DFT results

## rocksalt lutetium monoselenide (space group Fm-3m), (1 1 0) surface, 3.9 Å film
GGA-PBE results
calculated band gap E_g: 0.0 eV

## cubic ordered Mg0.75Zn0.25Te (space group P-43m)
PET-OMat-S (machine-learned potential) results
V/N: 33 A^3/atom

## tetragonal ordered Hf0.5Ti0.5O2 (space group I-4m2)
GGA-PBE results
a-axis lattice constant: 3.911 Å
cell parameter along the c axis: 10.15 Å
theoretical density: 6.213 g/cm3
avg. NN distance r_NN: 1.997 Å
minimum atomic pair distance r_min: 1.989 Å
lab value: Hf0.5Ti0.5O2 (Pbcn): density = 7.21 g/cm³

## scandium nitride, thin film exposing the (110) face, about 10 Å thick, with Zr for the outermost Sc
GGA-PBEsol results
calculated band gap E_g: 0.0 eV

## tetragonal ordered CdS0.5Te0.25Se0.25 (space group I-42m)
GGA-PBEsol results
V/N: 28 A^3/atom

## Cs2PdBiAs (space group Amm2)
GGA-PBE results
formation energy: -0.5 eV per atom

## rhombohedral BiPbAg2Li4 (space group R3m)
PET-OMAD-S (machine-learned potential) results
VRH shear modulus G: 15.05 GPa
VRH Young's modulus: 40.49 GPa
second-order elastic constant C11: 81.06 GPa
second-order elastic constant C12: 30.45 GPa
second-order elastic constant C13: 19.17 GPa
second-order elastic constant C33: 92.09 GPa

## CdI2-type germanium diiodide (space group P-3m1)
rev-vdW-DF2 results
calculated largest energy gap near the Fermi level: 1.901 eV
calculated E_LUMO − E_HOMO: 1.901 eV
lab value: band gap = 2.59 eV (optical measurement)

## Ba2ZrSnO6 (space group P4/mmm), N substituting for O (next to 1 Sn and 1 Zr), 1 in 24
r²SCAN results
remark: doubtful: it includes the strain energy of another functional's geometry
ΔE_sub: 5.3 eV

## monoclinic Ti3GeO8 (space group Pm), neutral O vacancy (site 4 of 8), 24-atom cell, from the pure elements
GGA-PBE results
remark: doubtful: it includes the strain energy of another functional's geometry
energy of formation: 3.2 eV

## orthorhombic sodium selenate (space group Fddd), (0 1 0) surface, 5.2 Å film
r²SCAN results
valence band maximum below the vacuum level: 7.2 eV

## wurtzite magnesium telluride, (10-10) surface, 12.0 Å film
WC results
CBM depth below vacuum: 3.5 eV